Pd₂S₂SeTe (space group P1, No. 1), ε_biax = +0.5% in the (001) plane; DFT (PBEsol); average volume per atom: 21.2 A^3/atom
Nb₃Si₂ (space group P4/mbm, No. 127); PET-OMat-S (machine-learned potential); average volume per atom: 16.1 A^3/atom
Cd₂MgSe₃ (space group P3m1, No. 156); PBEsol+D3; average volume per atom: 27.0 A^3/atom
hexagonal tantalum disilicide, +2% strain applied along the [112̄0] axis; AM05; average volume per atom: 14.4 A^3/atom; vs expt.: unstrained TaSi2 (P6422): volume 14.47 Å³/atom (diffraction)
Cu₂TeY₂ (space group P6̄m2, No. 187); DFT (r2SCAN); average volume per atom: 23.2 A^3/atom
CoPd (space group Pmma, No. 51), ε_biax = +3% in the (001) plane; DFT (LDA); average volume per atom: 12.7 A^3/atom
As₃Ga₅NP (space group P1, No. 1), Cm ordered phase, 42% dissimilar pairs; PET-OMat-S (machine-learned potential); average volume per atom: 20.3 A^3/atom
NbPt3 (space group P21/m), at 5 GPa; PET-OMAD-S (machine-learned potential); average volume per atom: 15.1 A^3/atom; vs expt.: NbPt3 (P21/m) at ambient pressure: volume 15.35 Å³/atom (diffraction)
BaIrGa6 (space group P4/mmm); DFT (PBEsol); average volume per atom: 19.6 A^3/atom
MgAt2 (space group P-3m1); rev-vdW-DF2; average volume per atom: 37.4 A^3/atom
zinc-blende cobalt mononitride, ε_biax = +2% in the (110) plane; CHGNet 0.3.0 (machine-learned potential); average volume per atom: 9.6 A^3/atom
Pd3SeS5 (space group R3), +2% biaxial strain in the (0001) plane; r2SCAN+D3(BJ); average volume per atom: 17.9 A^3/atom
OSc₂Y₂ (space group P4/mmm, No. 123), pressure: 2 GPa; rev-vdW-DF2; average volume per atom: 20.6 A^3/atom
S₃SeSnTa (space group Pm, No. 6); rev-vdW-DF2; average volume per atom: 23.0 A^3/atom
AuCuPd₂Sn₂ (space group P3m1, No. 156); HSE12; average volume per atom: 16.9 A^3/atom
CAl4I6O (space group R3m); r2SCAN+D3(BJ); average volume per atom: 35.2 A^3/atom
As₄Hf₂Ni₄Zr (space group I4̄2m, No. 121); MACE-MPA-0 (machine-learned potential); average volume per atom: 17.2 A^3/atom
VAs (space group I41md); MS1; average volume per atom: 14.7 A^3/atom
GePdSm (space group Cmcm, No. 63); PET-OMat-S (machine-learned potential); average volume per atom: 21.0 A^3/atom
V3Mo4 (space group I4/mmm), -0.75% biaxial strain in the (110) plane; PET-OMAD-S (machine-learned potential); average volume per atom: 14.1 A^3/atom
ZrTiFe2Ir2Si2 (space group P-4m2); DFT (r2SCAN); average volume per atom: 13.5 A^3/atom
Ag₅NiSn₂ (space group R3m, No. 160); PET-OMat-S (machine-learned potential); average volume per atom: 18.4 A^3/atom
BaPdIrSi2 (space group I-4m2); PET-OMat-S (machine-learned potential); average volume per atom: 21.3 A^3/atom
PdSiY (space group P6₃/mmc, No. 194); DFT (r2SCAN) (remark: doubtful: it relaxed to a cell whose proportions differ from the given one's by over 8%); average volume per atom: 20.0 A^3/atom
Cu3Au-type Pt₃Sn; DFT (LDA); average volume per atom: 15.9 A^3/atom; vs expt.: volume 16.00 Å³/atom (diffraction)
CoHgTi₄ (space group P4/mmm, No. 123); DFT (PBEsol); average volume per atom: 15.7 A^3/atom
pyrochlore scandium disilicate; rigid-ion Morse (force field); average volume per atom: 9.7 A^3/atom; vs expt.: Sc2Si2O7 (C2/m): volume 11.47 Å³/atom (diffraction)
Mg₂Ni₃Si (space group R3̄m, No. 166); PET-OMat-S (machine-learned potential); average volume per atom: 13.2 A^3/atom
S₂Se₄TaW₂ (space group P3m1, No. 156); rVV10; average volume per atom: 21.4 A^3/atom
MgZrPd (space group P-62m); DFT (r2SCAN); average volume per atom: 19.0 A^3/atom
melilite-type Ca₂Ge₂O₇Zn; DFT (PBEsol); average volume per atom: 13.6 A^3/atom; vs expt.: volume 13.66 Å³/atom (diffraction)
hcp cadmium (space group P6₃/mmc, No. 194), pressure: 1.5 GPa; rSCAN (remark: doubtful: the k-mesh, or the interpolation on it, may be too coarse); average volume per atom: 20.9 A^3/atom; vs expt.: Cd (P63/mmc) at ambient pressure: volume 21.59 Å³/atom (diffraction)